DFT results

Q: What does r²SCAN give for InAlP2 in I-42d?
A: The E_above_hull is 0.0 meV atom⁻¹, the atomization energy per atom is 3.75 eV atom⁻¹ and the theoretical density is 3.69 g/cm³.

Task: estimate the r²SCAN with HSE06 band edges result for C on O's site in Ca3WO6 in P21/c (site 4e at 0.26 0.73 0.43, in the growth that favours it most).
Answer: defect formation energy of the +4 charge state for E_F at the valence band edge -7.45 eV, defect formation energy of the +3 charge state for E_F at the valence band edge -4.24 eV, defect formation energy of the +1 charge state for E_F at the valence band edge 1.44 eV, defect formation energy of the 0 charge state for E_F at the valence band edge 4.63 eV, defect formation energy of the -1 charge state for E_F at the valence band edge 7.86 eV and defect formation energy of the -2 charge state for E_F at the valence band edge 10.85 eV

Task: estimate the r²SCAN on a learned potential's paths result for Ba migration by the vacancy mechanism in BaSi2O5 in Pnma (charge: 2, path: the easiest).
Answer: activation barrier for hopping 1.61 eV

Task: estimate the r²SCAN+rVV10 with HSE06 band edges result for lithium at the magnesium position (Li(Mg)) in MgCdTe2 in P-4m2 (remark: further charges may be stable).
Answer: number of unpaired electrons per defect of charge 0 1 and number of unpaired electrons per defect of charge -1 0.00

Q: What does r²SCAN with HSE06 band edges give for the copper interstitial (Cu(i)) in Mo2O4(P2O7) in Pnma (remark: further charges may be stable)?
A: The ZPL energy for electron capture by the +2 charge state is 2.23 eV, the relaxation energy for electron capture in charge state +2 is 0.68 eV, the peak emission energy E_em for electron capture at charge +2 (if radiative) is 1.55 eV and the emission bandwidth at 300 K for electron capture by a center of charge +2 is 0.56 eV.

Task: estimate the r²SCAN+rVV10 result for HoTmGeBr2 in P3m1.
Answer: E_form -1.67 eV atom⁻¹

Q: What does r²SCAN+rVV10 give for Ba2YGaTe5 in Cmc21?
A: The theoretical lowest direct bandgap including spin-orbit interaction is 0.47 eV.
When it is measured, the band gap is 1.08 eV (powder, diffuse reflectance).

Task: estimate the HSE result for a vacancy on the tin sublattice (V(Sn)) in Zn2SnSiAs4 in I-4 (remark: further charges may be stable).
Answer: E(2+/+) - E_VBM 0.39 eV, E_CBM - E(2+/+) 0.97 eV, E(+/0) - E_VBM 0.50 eV, E_CBM - E(+/0) 0.86 eV, E(0/3-) - E_VBM 1.17 eV and E_CBM - E(0/3-) 0.20 eV

Q: What does HSE give for a chemically disordered alloy of Cu2MgSiSe0.417S3.583 in Pmn21?
A: The theoretical bandgap is 2.96 eV.

Q: What does r²SCAN+rVV10 give for a chemically disordered alloy of La2Sb0.75Bi0.25 in I4/mmm?
A: The volume is 32.9 A^3/atom.

Q: What does HSE give for sulfur at the carbon position next to sulfur at the carbon position (S(C)–S(C)) in 4H-SiC (remark: S_C–S_C(+4) may not be converged)?
A: The E(4+/3+) - E_VBM is 1.62 eV and the E_CBM - E(4+/3+) is 1.52 eV.

Task: estimate the r²SCAN result for Na2Zn2Si2O7(1 0 0) in Ama2 (terminated by a half layer of Na, with O beneath, from the bulk band edges).
Answer: conduction band minimum below the vacuum level 1.94 eV